Calculated properties

compound & symmetry & case & method & remark & top zone-centre optical mode [cm-1] & experiment \\
\hline
CaMg2H6 & P4/mmm, #123 & - & DFT (PBEsol) & without LO-TO splitting & 1728 & - \\
HgHfBr6 & R-3, #148 & at the lattice parameters of HgHfCl6 & DFT (PBEsol) & without LO-TO splitting & 228 & - \\
Ta4C3Si & Pmm2, #25 & - & HSE06 hybrid DFT & without LO-TO splitting & 642 & - \\
NbNiCd & F-43m, #216 & - & MACE-MPA-0 (machine-learned potential) & without LO-TO splitting & 205 & - \\
Li2CdSiSe4 & I-4, #82 & ε_[100] = -2.4%, uniaxial & r2SCAN meta-GGA & without LO-TO splitting & 413 & - \\
AuSn2 & R-3m, #166 & +2.25% shear deformation between [11-20] and [0001] & PET-OMat-S (machine-learned potential) & doubtful: this method may have relaxed the cell to another structure than the given one; without LO-TO splitting & 96 & - \\
calcium disulfide & Immm, #71 & - & r2SCAN meta-GGA & without LO-TO splitting & 489 & - \\
CaHfSe3 & P-1, #2 & - & DFT (PBEsol) & without LO-TO splitting & 224 & - \\
Mn2AlPb & I4mm & on the lattice of Mn2AlGe & DFT (PBEsol) & without LO-TO splitting & 483 & - \\
molybdenum phosphide & P-6m2, #187 & +3% shear deformation between [0001] and [11-20] & HSE06 hybrid DFT & without LO-TO splitting & 449 & unstrained MoP (P-6m2): highest zone-centre phonon 409 cm⁻¹ (single crystal, Raman at room temperature) \\
YCo2Ge2 & I4/mmm, #139 & biaxially strained by -3% in the (001) plane & HSE06 hybrid DFT & without LO-TO splitting & 345 & - \\
Co2SbAsS2 & P21, #4 & ε_[001] = +3%, uniaxial & DFT (PBEsol) & without LO-TO splitting & 378 & - \\
HfRuVSi2 & I-4m2, #119 & - & DFT (PBEsol) & without LO-TO splitting & 520 & - \\
WNb2S2Se4 & P3m1, #156 & - & r2SCAN+rVV10 & without LO-TO splitting & 383 & - \\
CABB double perovskite & - & under 1 GPa & DFT (PBEsol) & without LO-TO splitting & 186 & Cs2AgBiBr6 (Fm-3m) at ambient pressure: highest zone-centre phonon 175 cm⁻¹ (single crystal, Raman spectroscopy at 532 nm) \\
B2 PdIn & - & ε_[111] = +2.25%, uniaxial & HSE06 hybrid DFT & without LO-TO splitting & 143 & - \\
TaGe2 & P6222 & at 5 GPa & PET-OMAD-S (machine-learned potential) & without LO-TO splitting & 258 & - \\
Zr3CN & R32, #155 & - & DFT (PBEsol) & without LO-TO splitting & 574 & - \\
Cs2CdS2 & Ibam, #72 & - & DFT (PBEsol) & without LO-TO splitting & 268 & - \\
MgZrPdAl & F-43m & - & DFT (PBEsol) & without LO-TO splitting & 303 & - \\
KTlSi & P-6m2, #187 & - & PET-MAD-S 1.6 (machine-learned potential) & without LO-TO splitting & 268 & - \\
Rb2CaCl2I2 & I4/mmm, #139 & biaxially strained by +2% in the (001) plane & DFT (PBEsol) & without LO-TO splitting & 239 & - \\
In4GaAs3Sb2 & R3m, #160 & under 6 GPa & r2SCAN meta-GGA & without LO-TO splitting & 246 & - \\
MgScCuSn & F-43m, #216 & at the lattice parameters of MgScPdSn & HISS & without LO-TO splitting & 224 & - \\